Simulation summary

Calculations on ScPb [Cmcm] with HSE06 yield a computed bandgap energy of 0.00 eV.
Calculations on half-Heusler ZrCoSb [F-43m] with GW (G0W0@HSE06) yield a computed bandgap energy of 1.45 eV.
With SG4, we obtain for Ca2MgO3 [P-3m1] (remark: without LO-TO splitting) a highest-frequency Γ mode without LO–TO splitting of 554 cm⁻¹.
With MS1, we obtain for Sr2RuAlO6 [Fm-3m] (remark: not the ground state) an average volume per atom of 11.6 Å³/atom.
Calculations on KBaSeI [P4/mmm] with LDA yield a formation energy from the elements of -1.83 eV atom⁻¹.
With r2SCAN, we obtain for SrGeAs2O8 [C2/m] a density of 4.617 g/cm³, a lattice parameter along the a axis of 7.983 angstrom, a unit-cell edge length b of 5.335 angstrom, a lattice parameter c of 7.415 angstrom, a cell angle beta (conventional cell) of 93.97 deg and an average Sr-site bond length (10 nearest neighbors) of 2.821 angstrom.
Calculations on AuGeSb [P3m1] with r2SCAN yield an average volume per atom of 21.9 Å³/atom.
In the lab, CdS (F-43m) shows a volume of 24.81 Å³/atom (diffraction). Calculations on zinc-blende CdS with PBEsol yield an average volume per atom of 24.8 Å³/atom.
Calculations on TlInSeCl6 [I-4] (ε_[001] = -0.8%, uniaxial) with evGW@r²SCAN yield a computed bandgap energy of 4.14 eV.
Calculations on SrCa2Al [P4mm] with PBEsol yield a lowest zone-center optical phonon frequency (negative if imaginary) of 87.70 cm⁻¹, a phonon-induced electrical resistivity parallel to the basal plane at 300 K of 36.41 μΩ·cm, a 300 K lattice-scattering resistivity along c of 37.42 μΩ·cm, an electron-phonon mass enhancement parameter λ of 0.390 and an electron mean free path λ (300 K) of 6.558 nm.
Calculations on MoPt2-type VPt2 [Immm] (-2.25% biaxial strain in the (010) plane) with rev-vdW-DF2 yield a computed bandgap energy of 0.00 eV.
With HISS, we obtain for Sr2NiCuP2 [P-6m2] a C33 of 126.8 GPa, a C44 of 43.26 GPa, a Poisson's ratio from the Hill-averaged bulk and shear moduli of 0.266, a polycrystalline P-wave velocity of 5.258 km s⁻¹, a shear sound speed (polycrystalline) of 2.970 km s⁻¹ and a Debye temperature from elastic wave velocities of 361.2 K.